How well do first-principles methods describe C16H12O2S2 (P21/c)?

Volume. Calculations give 10.07 Å³/atom with r²SCAN+rVV10. Measurements give 10.63 Å³/atom (298 K, diffraction).